DFT (r2SCAN) run on NaNdSe2 (R-3m) finished: cell volume per atom = 27 Å^3/atom
DFT (PBEsol) run on LaZn4Ga2 (Cmmm) finished: cell volume per atom = 18 Å^3/atom
HSEsol run on ScSi2 (Cmcm) finished: cell volume per atom = 16 Å^3/atom [measured: ScSi2 (P6/mmm): volume = 14.97 Å³/atom (diffraction)]
DFT (PBEsol) run on lithium chromium oxide (LiCrO2) (C2/m), +0.75% isotropic strain within the (001) plane finished: cell volume per atom = 9 Å^3/atom [measured: unstrained LiCrO2 (R-3m): volume = 8.76 Å³/atom (diffraction)]
DFT (PBEsol) run on Pu2Co (P-62m), +3.6% isotropic strain within the (0001) plane finished: cell volume per atom = 19 Å^3/atom
DFT (r2SCAN) run on LaMn2 (Fd-3m) (remark: not the ground state) finished: cell volume per atom = 21 Å^3/atom
DFT (r2SCAN) run on Pt5PdGe3 (Amm2) finished: cell volume per atom = 15 Å^3/atom
DFT (PBEsol) run on Ir4In3Pb3 (P2/m) finished: cell volume per atom = 20 Å^3/atom
MACE-MPA-0 (machine-learned potential) run on OsNi6Cu (P4/mmm) finished: cell volume per atom = 11 Å^3/atom
BKS (force field) run on coesite (silica), -2.4% strain applied along the [001] axis finished: cell volume per atom = 11 Å^3/atom [measured: unstrained SiO2 (C2/c): volume = 11.38 Å³/atom (diffraction)]
hybrid DFT (HSE06) run on Cd2HfTiO6 (R3), -1.5% strain applied along the [0001] axis finished: cell volume per atom = 12 Å^3/atom
hybrid DFT (HSE06) run on LaBiO4 (C2/c) finished: cell volume per atom = 15 Å^3/atom
r²SCAN+D3(BJ) run on C20H16Br2 (P-1) finished: cell volume per atom = 10 Å^3/atom [measured: volume = 10.60 Å³/atom (133 K, diffraction)]
r²SCAN+D3(BJ) run on La2Te2S (R-3m), -3% isotropic strain within the (0001) plane finished: cell volume per atom = 34 Å^3/atom
PET-OMat-S (machine-learned potential) run on wurtzite lithium bromide, under an applied pressure of 4.5 GPa finished: cell volume per atom = 22 Å^3/atom [measured: LiBr (Fm-3m) at ambient pressure: volume = 20.81 Å³/atom (diffraction)]
HSE06+D3(BJ) run on C20H20AsF6O4S12 (P-1), under an applied pressure of 2 GPa finished: cell volume per atom = 11 Å^3/atom [measured: C20H20AsF6O4S12 (P-1) at ambient pressure: volume = 12.47 Å³/atom (293 K, diffraction)]